Computed values

Task: estimate the GGA-PBEsol result for SrCu₂Ga (space group R3̄m).
Answer: mean atomic volume 20 Å³/atom
As measured, SrCu2Ga (R-3m) has a volume of 20.96 Å³/atom (diffraction).

Q: What does evGW0@r2SCAN give for SrC2N2Se2 (space group C2/c)?
A: The calculated energy band gap is 6.0 eV.

Q: What does HSE give for Cu₂ZnSiSe₂Te₂ (space group Fmm2)?
A: The mean atomic volume is 24 Å³/atom.

Task: estimate the WC result for Rb3OI (space group Pm-3m).
Answer: formation enthalpy -1.3 eV per atom

Q: What does GGA-PBEsol give for Ba₂SrZr₃O₉ (space group P6₃/mmc)?
A: The formation enthalpy is -3.3 eV per atom.

Task: estimate the PBEsol+D3(BJ) result for CsRbTlInTe₂ (space group Pm) (remark: doubtful: it includes the strain energy of another functional's geometry).
Answer: formation enthalpy -0.5 eV per atom

Task: estimate the MACE-MPA-0 (machine-learned potential) result for AlLa₂ (space group P4/mmm).
Answer: lowest ω_opt(Γ) (< 0 if imaginary) 50.36 cm-1

Q: What does GGA-PBEsol give for Mg₂LaScMn₄Al₂ (space group C222)?
A: The MgLaMn₂Al–MgScMn₂Al mixing energy (I4̄m2 endmembers as reference) is 13.16 meV atom⁻¹, the Hill-averaged Poisson ratio is 0.316, the longitudinal sound velocity vl (polycrystalline) is 5.220 km s⁻¹, the vt (polycrystal) is 2.707 km s⁻¹ and the Debye temperature derived from elastic moduli is 346.5 K.

Task: estimate the optB86b-vdW+U result for LaMnSbO₆ (space group P312).
Answer: effective mass of electrons 1.82 m_e

Q: What does LDA give for WCuNi₂ (space group I4̄m2)?
A: The DOS within ~0.2 eV of EF is 0.926 states/eV per atom and the Fermi velocity averaged over the Fermi surface is 2.227 10⁵ m/s.

Q: What does PET-MAD-S 1.6 (machine-learned potential) give for WVCSi (space group Pmm2)?
A: The formation enthalpy is -0.1 eV per atom.

Q: What does r2SCAN+D3(BJ)-ATM give for TiAlO₃ (space group R3̄) (-0.5% biaxial strain in the (0001) plane)?
A: The mean atomic volume is 9 Å³/atom.

Task: estimate the r²SCAN result for Na4InI5 (space group Immm) (remark: without LO-TO splitting).
Answer: ω_max(Γ) 155 cm-1

Task: estimate the optB88-vdW result for Au₃Zn (space group Cmmm).
Answer: DOS within ~0.2 eV of EF 0.316 states/eV per atom and Fermi velocity averaged over the Fermi surface 9.098 10⁵ m/s

Q: What does SevenNet-l3i5 (machine-learned potential) give for Ti₄C₂GeSn (space group P6̄m2)?
A: The formation enthalpy is -0.8 eV per atom.

Q: What does r2SCAN0+SOC give for Ga₂AlB₂P₅ (space group R3m) (on the lattice of Ga2AlB2As5)?
A: The calculated minimum vertical band gap is 2.259 eV.

Q: What does HSE give for Sr₂MnMgO₂Se₂ (space group Cm)?
A: The formation enthalpy is -2.1 eV per atom.

Q: What does LDA give for tungsten(IV) oxide (WO₂) (space group Fm3̄m) (+0.5% biaxial strain in the (001) plane)?
A: The DOS within ~0.2 eV of EF is 1.341 states/eV per atom, the Fermi velocity averaged over the Fermi surface is 2.153 10⁵ m/s, the energy difference ΔE with respect to the unstrained lattice is 0.086 meV atom⁻¹ and the direction-averaged in-plane stress σip (positive for tension) is 0.506 GPa.

Task: estimate the PET-OMAD-S+D3(BJ) (machine-learned potential) result for 4H-carborundum (+2.4% uniaxial strain along [11-20]).
Answer: energy difference ΔE with respect to the unstrained lattice 7.973 meV atom⁻¹ and stress along the uniaxial loading direction (positive for tension) 10.29 GPa

Task: estimate the HSE result for BaAgGaGe₂ (space group I4̄m2) (remark: doubtful: it includes the strain energy of another functional's geometry).
Answer: formation enthalpy -0.4 eV per atom

Q: What does HSE12 give for K2Li2TiSe4 (space group C2/m) (remark: doubtful)?
A: The hole effective mass mh* harmonically averaged over directions is 0.495 m_e.

Task: estimate the r2SCAN0 result for GeSi₂ (space group Imma) (+1% uniaxial strain along [010], other dimensions held).
Answer: calculated minimum vertical band gap 2.289 eV

Task: estimate the GGA-PBEsol result for rutile (titanium(IV) oxide) (remark: doubtful: two programs disagree under PBEsol).
Answer: static k value 672
Measurements on it find a static permittivity of 100 (rutile, ceramic).

Task: estimate the GGA-PBEsol result for TaHfSi₂P₂ (space group P4mm).
Answer: B0 166 GPa

Task: estimate the r²SCAN result for K3AuC4N4 (space group R3c).
Answer: lowest ω_opt(Γ) (< 0 if imaginary) 33.28 cm-1, orientationally averaged electronic relative permittivity εr,∞ 2.559, isotropically averaged refractive index n(λ → ∞) 1.600 and signed birefringence (nε − nω) -0.021

Q: What does r²SCAN give for SrAg₃Al₂ (space group P6/mmm)?
A: The lattice parameter along the a axis is 5.791 Å, the c-axis length is 4.269 Å, the D_calc is 6.229 g/cm3, the mean nearest-neighbour (NN) spacing is 2.817 Å and the mean separation ⟨d⟩ between aluminum and its 6 closest neighbors is 2.711 Å.

Task: estimate the PET-OMAD-S (machine-learned potential) result for TiV₃C₄ (space group Pm3̄m).
Answer: vt (polycrystal) 5.509 km s⁻¹ and Debye temperature derived from elastic moduli 874.5 K

Task: estimate the B3LYP result for InAl₅N₆ (space group P31m).
Answer: calculated minimum vertical band gap 4.899 eV

Task: estimate the r²SCAN result for In₆NP₄As (space group R3) (-1% biaxial strain in the (0001) plane).
Answer: lowest ω_opt(Γ) (< 0 if imaginary) 53.59 cm-1

Task: estimate the HSE result for Cu2ZnI4 (space group I-42m) (+2% uniaxial strain along [100], other dimensions held).
Answer: calculated minimum vertical band gap 3.070 eV
Experimentally, Cu2ZnI4 (I-42m) has a band gap of 3.1 eV (film, optical absorption).

Task: estimate the GGA-PBEsol result for Sc₂ZnSi₂ (space group P4/mbm) (remark: without LO-TO splitting).
Answer: ω_max(Γ) 455 cm-1

Task: estimate the LDA result for Ca₂PtAuN (space group P4/mmm).
Answer: mean atomic volume 18 Å³/atom